DFT results

HSE06+D3 predicts that LiN3 [C2/m] has a calculated VBM–CBM gap of 5.1 eV.
r2SCANh predicts that BaCuSF (barium copper sulfur fluoride) [P4/nmm] has an E_form of -2.3 eV per atom.
r2SCAN with spin-orbit coupling, by independent particles and with the shift to HSE06's gap, where absorption reaches 1 per μm gives β-cadmium diphosphide (geometry: r2SCAN) (remark: by direct transitions alone, 0.29 eV above the indirect gap) a calculated optical band gap energy of 2.42 eV. Measurements on it find a band gap of 2.06 eV (single crystal, 300 K).
vdW-DF-cx predicts that CsCl-type ScPd has a cell parameter a of 3.270 angstrom. In the lab, ScPd (Pm-3m) shows a = 3.283 Å (diffraction).